formula  space group  case  functional  remark  result  lab value
CdMgSe<sub>2</sub>  R3m  neutral point defect V<sub>Se</sub> (next to 3 Cd and 1 Mg), cell size N<sub>atoms</sub> = 28  r2SCAN+D4  -  computed largest E<sub>g</sub> near the Fermi energy 2.146 eV; computed energy gap between occupied and unoccupied states 2.146 eV  -
AlCuAg (100)  Imm2  7.6 Å thick  DFT-PBEsol  -  electronic density of states near the Fermi level (within about 0.2 eV) 0.263 states/eV per atom  -
Sn<sub>2</sub>SeS<sub>3</sub>  R-3m  point defect Cl<sub>S</sub>, 1 of 12 replaced  PET-OMat-S (machine-learned potential)  -  substitution energy -0.81 eV  -
MnSbSe<sub>2</sub>I  C2/m  neutral point defect Mn<sub>Sb</sub>, cell size N<sub>atoms</sub> = 30  r2SCAN0  -  computed largest E<sub>g</sub> near the Fermi energy 1.673 eV; total magnetization of the cell 34 μB; largest atomic spin magnetic moment 4.586 μB  -
L11 NiCu  R-3m  (10-10) surface, 5.7 Å film  PET-OMat-S (machine-learned potential)  -  surface energy γ 2.07 J m-2  -
W<sub>3</sub>Nb<sub>2</sub>S<sub>5</sub>Se<sub>5</sub>  Cm  ultrathin sheet, 2L  optB88-vdW  doubtful  work function 5.58 eV  -
ZrCdY<sub>2</sub>O<sub>6</sub>  P2<sub>1</sub>/c  -  DFT-PBE  doubtful  harmonic average of the effective mass of holes over crystal directions 1.310 m₀  -
W<sub>2</sub>SeTe<sub>3</sub>  Pm  neutral point defect V<sub>Se</sub> (site 1 of 2), cell size N<sub>atoms</sub> = 24  r2SCAN+D3(BJ)  -  electronic density of states near the Fermi level (within about 0.4 eV) 0.300 states/eV per atom  -
spinel Al<sub>2</sub>CdS<sub>4</sub>  -  neutral point defect V<sub>Cd</sub>, cell size N<sub>atoms</sub> = 28  DFT (LDA)  -  average outward relaxation of the first-neighbor shell around the defect -0.053 Å; greatest distance moved by any host atom 0.070 Å  -
HfZrO4  Cmmm  neutral Hf vacancy, 24-atom cell  DFT-PBEsol  -  average outward relaxation of the first-neighbor shell around the defect 0.342 Å; greatest distance moved by any host atom 0.980 Å  -
In<sub>2</sub>SeS  Cm  -  r2SCAN+D3(BJ)  -  unit cell dimension a 11.61 Å; cell parameter along the b axis 4.025 Å; length of lattice vector c 4.643 Å; mass density 5.567 g cm⁻³; mean nearest-neighbour distance 2.591 Å; ∠(a, c) of the conventional cell 110.4 degrees  -
Sn<sub>3</sub>GeO<sub>8</sub>  Pmmm  point defect F<sub>O</sub> (site 1 of 4), 1 of 16 replaced  mBJ  -  computed largest E<sub>g</sub> near the Fermi energy 2.077 eV; computed energy gap between occupied and unoccupied states 0.000 eV  -
wurtzite ZnTe  P6<sub>3</sub>mc  -  DFT-PBE  -  atomic volume 29.5 Å³/atom  volume 27.59 Å³/atom (diffraction)
NiCo<sub>4</sub>Hf<sub>5</sub>  P4/mmm  -  PET-OMat-S (machine-learned potential)  -  second-order elastic constant C<sub>44</sub> 51.61 GPa; polycrystalline Poisson's ratio ν (Hill average) 0.338  -
Bi3SbTe6  Pm  sheet, 2 layers  PET-OMat-S+D3(BJ) (machine-learned potential)  -  cleaving energy 0.41 J m-2  -
Ca<sub>4</sub>PAsI<sub>2</sub> (010)  C2/m  10.9 Å thick  DFT (LDA)  -  ionization energy 3.53 eV  -